{"formula": "hexagonal diamond (C)", "case": "+0.8% biaxial strain in the (0001) plane", "xc": "SevenNet-0 (machine-learned potential)", "cell volume per atom [A^3/atom]": 5.8, "experiment": "unstrained C (P63/mmc): volume = 5.66 Å³/atom (diffraction)"}
{"formula": "Ga2InSb2As", "sg": "P3m1", "case": "at 6 GPa", "xc": "PBEsol", "theoretical min. direct gap [eV]": 0.233}
{"formula": "B4PAsSb2", "sg": "Pm", "xc": "PBE", "cell volume per atom [A^3/atom]": 15.4}
{"formula": "MgZn5O6", "sg": "R3", "case": "+1% biaxial strain in the (0001) plane", "xc": "PBE", "electron band mass [m_e]": 0.20}
{"formula": "Hf2Ti3N5", "sg": "Immm", "case": "-1.6% biaxial strain in the (001) plane", "xc": "r2SCAN", "electronic DOS in a window of about ±0.2 eV centered on the Fermi energy [states/eV per atom]": 0.351, "energy relative to the unstrained structure [meV atom⁻¹]": 9.792, "average in-plane stress (tensile positive) [GPa]": -9.660}
{"formula": "wurtzite MgTe", "sg": "P6_3mc", "case": "+3% biaxial strain in the (10-10) plane", "xc": "PBEsol", "remark": "without LO-TO splitting", "ω_max(Γ) [cm⁻¹]": 255}
{"formula": "Sr2HfTiO6", "sg": "Amm2", "case": "-1% biaxial strain in the (001) plane", "xc": "LDA", "remark": "doubtful", "hole conductivity effective mass (directional harmonic mean) [m_e]": 1.329}
{"formula": "RhCuAl4", "sg": "P4/mmm", "xc": "PBE", "cell volume per atom [A^3/atom]": 16.8}
{"formula": "MgMnSSe", "sg": "R3m", "xc": "HSE06", "remark": "not the ground state", "net spin moment [μB per atom]": 1.25}
{"formula": "Pb2ZrTiO6", "sg": "I4mm", "case": "+1% biaxial strain in the (001) plane", "xc": "SCAN", "hole conductivity effective mass (directional harmonic mean) [m_e]": 0.537}
{"formula": "MgCd2ZnSe4", "sg": "I-4", "case": "+1.2% biaxial strain in the (001) plane", "xc": "HSE06@PBE", "theoretical min. direct gap [eV]": 1.862}
{"formula": "TaGe", "sg": "F-43m", "xc": "PBE", "cell volume per atom [A^3/atom]": 25.2}